We ran r2SCAN+rVV10 on Ag₂BeSnTe₄ (I-42m) and found that its density is 5.93 g/cm³, its energy above competing phases is 57 meV/atom and its cohesive energy is 3.12 eV/atom.

We ran DFT-r2SCAN on ordered CsBa₀.₅Sr₀.₅SiTe₃ (C2) and found that its bulk modulus is 17 GPa.

When Mg₂SiS₄ (Fd-3m) is calculated with GW (G0W0 from r2SCAN), the calculated band gap is 3.04 eV.

When strontium sulfate (I4₁/a) is calculated with HSE06 with spin-orbit coupling where it matters, at 300 K, the density-of-states mass of the electrons in HSE06 is 0.45 mₑ.

We ran DFT-r2SCAN on CeZr₃C₂N₂ (P6₃mc) and found that its density is 7.17 g/cm³, its energy above competing phases is 59 meV/atom, its cohesive energy is 7.12 eV/atom and its states at Fermi level is 0.33 per eV per atom.

We ran DFT-HSE06 on TlInGa2N4 (I-42m) and found that its calculated band gap is 0.74 eV.

We ran r2SCAN+rVV10 on RbNb₂W₁₃Bi₂ (P4/nmm) and found that its density is 13.75 g/cm³, its energy above competing phases is 104 meV/atom, its cohesive energy is 7.14 eV/atom and its states at Fermi level is 0.62 per eV per atom.

We ran DFT-PBEsol on ScRh₅Al₇ (Imm2) and found that its energy of formation is -0.76 eV/atom.

We ran DFT-r2SCAN on the (001) Cs₃C₁₄ surface (C2/m) and found that its work function is 2.27 eV.

When Bi2Sb3As3O12 (Pc) is calculated with DFT-r2SCAN, the net moment is 0.00 μB/atom.

When RbKNaInCl₆ (P2₁) is calculated with HSEsol, the volume is 28.9 Å³/atom.

We ran G0W0 from r2SCAN (with r2SCAN's spin-orbit coupling added) on Rb₄Hf₄SnO₁₂ (P-3m1) and found that its calculated least direct gap by G0W0 with spin-orbit coupling is 5.91 eV and its calculated excess of the least direct gap over the band gap by G0W0 with spin-orbit coupling is 0.00 eV.

We ran r2SCAN+rVV10 on Li₂MgB₄C₄ (P2/c) and found that its bulk modulus is 163 GPa.

When CaPd2Ga2 (Fddd) is calculated with DFT-r2SCAN, the shear modulus is 22 GPa and the Young's modulus is 60 GPa.

When Li4Sr3Si2N6 (C2/m) is calculated with PBEsol ΔSCF, scaled to measurement, the estimated energy of Ce³⁺'s lowest 4f-5d absorption is 1.80 eV.

We ran DFT-r2SCAN on Sr23O22(O2)2 (P4mm) and found that its shear modulus is 47 GPa and its Young's modulus is 118 GPa.